Calculated properties

Calculations on MoO$_{3}$ [Pna2$_{1}$, #33] with r2SCAN+U yield a V/N of 14 Å³ per atom. Experimentally, MoO3 (Pnma) has a volume of 12.69 Å³/atom (diffraction).
Calculations on Al2S3 [Imm2] with r²SCAN yield a V/N of 22 Å³ per atom.
With PBE0, we obtain for baddeleyite-type HfO$_{2}$ a V/N of 12 Å³ per atom. As measured, it has a volume of 11.53 Å³/atom (diffraction).
With r²SCAN, we obtain for Re$_{4}$Os$_{2}$Ir [P2$_{1}$/m, #11] a V/N of 14 Å³ per atom.
Calculations on GeS [P21/m] with optB86b-vdW yield a V/N of 21 Å³ per atom. As measured, GeS (Pnma) has a volume of 20.54 Å³/atom (diffraction).
With r²SCAN, we obtain for LiMgMn$_{2}$GeAs [Pmma, #51] a V/N of 17 Å³ per atom.
With r²SCAN, we obtain for Ti$_{2}$Al$_{4}$C$_{5}$ [R$\bar{3}$m, #166] a V/N of 11 Å³ per atom.
With r2SCAN+rVV10, we obtain for HgZn$_{2}$Be$_{7}$Te$_{10}$ [C2, #5] a V/N of 25 Å³ per atom.
With r2SCAN+rVV10, we obtain for ordered CdSb$_{0.5}$As$_{1.5}$ [C2, #5] a V/N of 26 Å³ per atom.
With r2SCAN+D4, we obtain for Bi$_{2}$Sb$_{2}$Te$_{3}$ [R$\bar{3}$m, #166] a V/N of 34 Å³ per atom.
With r2SCAN+rVV10, we obtain for Ca$_{5}$Sb$_{2}$Te$_{2}$ [Cmce, #64] a V/N of 31 Å³ per atom.
With GGA-PBEsol, we obtain for AlSi$_{2}$P [R3m, #160] a V/N of 20 Å³ per atom.
With r²SCAN, we obtain for La$_{2}$SiP$_{2}$S$_{2}$ [Imma, #74] a V/N of 26 Å³ per atom.
With r²SCAN, we obtain for Hf2BTe [P63/mmc] a V/N of 19 Å³ per atom.
With r²SCAN, we obtain for SrAs$_{2}$O$_{6}$ [P$\bar{3}$1m, #162] a V/N of 12 Å³ per atom.
With r2SCAN+rVV10, we obtain for RbAuH3 [I4/mmm] a V/N of 15 Å³ per atom.
Calculations on TlTaO3 [R-3] with HSE yield a V/N of 21 Å³ per atom.
With r²SCAN, we obtain for CaSiTeO$_{6}$ [P6$_{3}$22, #182] a V/N of 12 Å³ per atom.
With r²SCAN, we obtain for MgZnIn$_{4}$Ge$_{2}$P$_{8}$ [P$\bar{4}$2m, #111] a V/N of 23 Å³ per atom.
Calculations on CuAg$_{2}$Zn$_{3}$ [P4/mmm, #123] with r²SCAN yield a V/N of 15 Å³ per atom.
Calculations on SbAs$_{3}$O$_{6}$ [P4$_{3}$32, #212] with HSE yield a V/N of 19 Å³ per atom.
With r2SCAN+rVV10, we obtain for InSnI$_{3}$ [Pnma, #62] a V/N of 39 Å³ per atom.
With r2SCAN+U, we obtain for Cs$_{5}$NiO$_{2}$(O$_{2}$)$_{2}$ [P$\bar{1}$, #2] a V/N of 25 Å³ per atom.
Calculations on CuZnAuSiTe4 [I-4] with HSE yield a V/N of 28 Å³ per atom.
With r²SCAN, we obtain for half-Heusler VFeSb a V/N of 16 Å³ per atom.
With r²SCAN, we obtain for La3Sc3Sb5Te [P3m1] a V/N of 30 Å³ per atom.
Calculations on B2 YRh [Pm-3m] with r²SCAN yield a V/N of 20 Å³ per atom. When it is measured, the volume is 19.77 Å³/atom (diffraction).
With GGA-PBEsol, we obtain for Th$_{4}$C$_{3}$As [R$\bar{3}$m, #166] a V/N of 21 Å³ per atom.
With r²SCAN, we obtain for Co$_{2}$AlSi$_{2}$ [P$\bar{4}$c2, #116] a V/N of 12 Å³ per atom.
With HSE, we obtain for chalcopyrite CuAlS$_{2}$ [I$\bar{4}$2d, #122] a V/N of 19 Å³ per atom. When it is measured, the volume is 18.57 Å³/atom (diffraction).
Calculations on PbGeO$_{3}$ [R$\bar{3}$, #148] with r2SCAN+rVV10 yield a V/N of 15 Å³ per atom. Experimentally, PbGeO3 (P2/c) has a volume of 15.95 Å³/atom (diffraction).
Calculations on MgInGaTe$_{2}$Se$_{2}$ [P1, #1] with r2SCAN+rVV10 yield a V/N of 30 Å³ per atom.